Computed values

crystal & space group & experimental value & functional & volume [Å³ per atom] \\
\hline
cobalt monogermanide & #62 & - & DFT (r2SCAN) & 13.1 \\
Mg4HgIn & Amm2 & - & DFT (r2SCAN) & 21.6 \\
Cs2AuScI6 & Fm-3m & - & r2SCAN+rVV10 & 40.1 \\
InLaI$_{4}$ & #12 & - & r2SCAN+rVV10 & 45.5 \\
inverse Heusler AlCoFe$_{2}$ & - & - & DFT (r2SCAN) & 11.7 \\
SnAuSb$_{7}$ & #156 & - & DFT (r2SCAN) & 29.1 \\
TlBe$_{2}$BO$_{3}$F$_{2}$ & #155 & volume = 12.60 Å³/atom (293 K, diffraction) & DFT (r2SCAN) & 12.4 \\
Cu$_{3}$RbTe$_{3}$ & #176 & - & DFT (r2SCAN) & 26.1 \\
PtPbSe & #198 & - & DFT (r2SCAN) & 22.2 \\
CuBiSe$_{2}$ & #166 & - & hybrid DFT (HSE06) & 22.6 \\
Ti$_{5}$K$_{2}$C$_{3}$O$_{4}$ & #166 & - & DFT (r2SCAN) & 11.3 \\
Zr2I3Cl & Cm & - & DFT (r2SCAN) & 32.1 \\
lithium hydroxide & #122 & LiOH (P4/nmm): volume = 9.08 Å³/atom (diffraction) & DFT (r2SCAN) & 7.4 \\
AlZnLuC$_{2}$ & #156 & - & r2SCAN+rVV10 & 12.2 \\
Na2GeS3 & P21/c & - & DFT (r2SCAN) & 23.5 \\
Au$_{2}$SrRbSb$_{2}$ & #164 & - & r2SCAN+rVV10 & 30.9 \\